Simulation summary

Formula  Symmetry  Case  lab value  Theory  Remark  Result
Pd2Cu2Ag3  Cm  -  -  DFT (PBEsol)  -  mean atomic volume 14.6 Å3/atom
Hf2TiO5  Cmc2_1, orthorhombic  pressurized to 4 GPa  -  DFT (PBEsol)  doubtful: it relaxed to a cell whose proportions differ from the given one's by over 8%  DOS within ~0.4 eV of EF 0.399 states/eV per atom; spin polarisation in the vicinity of the Fermi level 11.43 %; maximum site-projected spin moment 0.383 Bohr magnetons
Mn2Zr2CSn2  I4/mmm  -  -  r2SCAN meta-GGA  doubtful  orbital contribution to the magnetic moment of the most magnetic element 0.004 Bohr magnetons
CoNi3Sn2  P-3m1  -3.6% biaxial strain in the (0001) plane  -  DFT (PBEsol)  -  mean atomic volume 12.7 Å3/atom
SnBr2  Pnma, orthorhombic  [001] axis strained uniaxially by +1.5%  -  rev-vdW-DF2  -  mean atomic volume 31.1 Å3/atom
Hf2ZrVN4  Pmmm, orthorhombic  pressurized to 9 GPa  -  DFT (PBEsol)  doubtful: the cells may be in different spin or electronic states, so their differences needn't come from the stated change  DOS within ~0.2 eV of EF 0.444 states/eV per atom; maximum site-projected spin moment 0.780 Bohr magnetons
In5GaSe6  Cm, monoclinic  (001) in-plane biaxial strain of +1%  -  N12-SX  -  theoretical lowest direct band-gap energy E_dir 1.102 eV
SnTe  P6_3/mmc, hexagonal  -  SnTe (Fm-3m): volume = 31.11 Å³/atom (diffraction)  r2SCAN meta-GGA  -  mean atomic volume 32.9 Å3/atom